DFT results

Calculations on BeHg<sub>2</sub>SSe<sub>2</sub> [Cmc2<sub>1</sub>] with DFT-PBEsol yield a volumetric mass density of 7.262 g cm⁻³, an average nearest-neighbor distance of 2.299 Å, a length of lattice vector a of 12.14 Å, a cell parameter along the b axis of 6.963 Å, a lattice parameter c of 6.492 Å and a mean bond length between the Be site and its 4 nearest neighbours of 2.180 Å.

With DFT-PBEsol, we obtain for beta-CuCNS [R3m] (-3% (10-10) biaxial strain) an energy relative to the unstrained structure of 14.41 meV/atom and an average in-plane stress (σ<sub>xx</sub> + σ<sub>yy</sub>)/2 (tensile > 0) of -4.392 GPa.

With DFT (LDA), we obtain for Pb4As2O [I4mm] a lowest ω<sub>opt</sub>(Γ) (< 0 if imaginary) of -48.63 cm⁻¹.

Calculations on zinc telluride [F-43m] (+2.25% [110]/[001] shear strain) with GLLB-SC yield an electron band mass of 0.09 m0. Measurements on unstrained ZnTe (F-43m) find an electron mass of 0.12 m_e (weighted average over directions).

Calculations on SnGaF<sub>5</sub> [C2/c] with DFT-PBEsol yield an electron band mass of 0.60 m0.

Calculations on Sr<sub>2</sub>MgHgAs<sub>4</sub> [I-4m2] with PET-MAD-S 1.6 (machine-learned potential) yield an atomic volume of 25 Å³/atom.

With DFT-r2SCAN, we obtain for zirconium monosilicide [Cmmm] an electronic density of states near the Fermi level (within about 0.2 eV) of 0.404 states/eV per atom and an average v<sub>F</sub> of 4.787 10⁵ m/s.

With DFT-PBEsol, we obtain for Ti4CoCu [P4/mmm] (+1% biaxial strain in the (110) plane) an electronic density of states near the Fermi level (within about 0.2 eV) of 0.658 states/eV per atom, a spin polarization around the Fermi energy of -0.08 %, a maximum site-projected spin moment of 0.360 μ_B, an energy relative to the unstrained structure of 1.683 meV/atom and an average in-plane stress (σ<sub>xx</sub> + σ<sub>yy</sub>)/2 (tensile > 0) of 1.945 GPa.

With EAM (force field), we obtain for PtNi4Al5 [P4/m] (-1% biaxial strain in the (001) plane) (remark: doubtful: it relaxed to a cell whose proportions differ from the given one's by over 8%) an energy relative to the unstrained structure of 0.265 meV/atom and an average in-plane stress (σ<sub>xx</sub> + σ<sub>yy</sub>)/2 (tensile > 0) of -0.299 GPa.

Calculations on PdNi<sub>3</sub>S<sub>4</sub> [P-43m] with PBEsol+DMFT yield a largest local d moment surviving at long times in the paramagnet of 0.151 μ_B, a largest instantaneous d-shell magnetic moment of 1.105 μ_B and a mass enhancement m*/m of 1.329.

Calculations on Pb2NiF6 [P-3m1] (on the lattice of Ba2NiF6) with MN15 yield a maximum site-projected spin moment of 1.749 μ_B.

Calculations on strontium nitride [C2/m] (+3% strain along the [100] axis, no transverse cell relaxation) with DFT-HSE06 yield a computed minimum direct band gap of 1.435 eV.

Calculations on germanium diarsenide [Pbam] with DFT (LDA) yield a computed minimum direct band gap of 0.518 eV. In experiments on it, the band gap is 1.06 eV.

With PET-OMAD-S (machine-learned potential), we obtain for Cs<sub>2</sub>GeCl<sub>5</sub>Br [I4mm] an atomic volume of 30 Å³/atom.

Calculations on manganese aluminum boride MAB phase with DFT-r2SCAN yield a magnetization M of 0.2 μ_B/atom.

Calculations on FeCo2Ir2ZnGa2 [Fmm2] with DFT-PBEsol yield an electronic density of states near the Fermi level (within about 0.4 eV) of 0.483 states/eV per atom, a spin polarization around the Fermi energy of -10.00 %, a maximum site-projected spin moment of 2.872 μ_B and an energy difference ΔE with respect to the P4mm ordered configuration of 7.041 meV/atom.